Calculated properties

## hexagonal VTiB in P6̄2m, No. 189
r2SCAN results
volume: 11.6 Å³ per atom

## As2P2S4 in C2/c
r2SCAN results
volume: 26.4 Å³ per atom

## K2ZnI2F2 in I4/mmm
optB86b-vdW results
volume: 24.4 Å³ per atom

## tetragonal RhSr₂H₂ in I4/mmm, No. 139
PBEsol results
volume: 21.1 Å³ per atom

## orthorhombic RhLi in Pnma, No. 62
r2SCAN+rVV10 results
volume: 13.5 Å³ per atom

## rhombohedral Bi₃CsO₅ in R3m, No. 160
r2SCAN results
volume: 32.1 Å³ per atom

## monoclinic ScTm₃Te₆ in C2/m, No. 12
r2SCAN results
volume: 32.9 Å³ per atom

## rhombohedral BiLiS₂ in R3̄m, No. 166
r2SCAN+rVV10 results
volume: 21.2 Å³ per atom

## cubic Pd₂LuLi in Fm3̄m, No. 225
r2SCAN results
volume: 17.1 Å³ per atom

## trigonal CdAgYP₂ in P3m1, No. 156
r2SCAN+rVV10 results
volume: 20.6 Å³ per atom

## TaReO6 in P4
r2SCAN results
volume: 13.8 Å³ per atom

## NaMgP in P-62m
r2SCAN results
volume: 19.8 Å³ per atom

## rhombohedral ZnCu₃Sr₃H in R3m, No. 160
r2SCAN results
volume: 23.8 Å³ per atom

## full-Heusler InFeCo₂
r2SCAN results
volume: 13.1 Å³ per atom
lab value: volume 11.67 Å³/atom (diffraction)

## tetragonal Ag₂LaSi₂ in I4/mmm, No. 139
r2SCAN results
volume: 19.8 Å³ per atom
lab value: volume 19.63 Å³/atom (diffraction)

## trigonal K₃LiS₂O₈ in P3̄m1, No. 164
r2SCAN results
volume: 13.7 Å³ per atom

## monoclinic In₂PbK₂O₆ in C2/m, No. 12
r2SCAN results
volume: 16.1 Å³ per atom

## monoclinic Tl₂Se₃ in C2/c, No. 15
r2SCAN results
volume: 28.9 Å³ per atom

## CsLaW2O8 in P4/nnc
r2SCAN results
volume: 17.4 Å³ per atom

## tetragonal AuI in I4₁/amd, No. 141
r2SCAN+rVV10 results
volume: 34.1 Å³ per atom
lab value: AuI (P42/ncm): volume 32.48 Å³/atom (diffraction)

## O4-type CoLiO₂, no spin
r2SCAN+U results
volume: 8.3 Å³ per atom
lab value: CoLiO2 (R-3m): volume 8.06 Å³/atom (diffraction)

## trigonal Hg₃SiTe₂F₆ in P3̄m1, No. 164
r2SCAN+D4 results
volume: 19.5 Å³ per atom

## orthorhombic Sn₂PdCa in Cmcm, No. 63
r2SCAN results
volume: 23.2 Å³ per atom

## monoclinic GaV₃Ta₂ in Cm, No. 8
r2SCAN results
volume: 15.0 Å³ per atom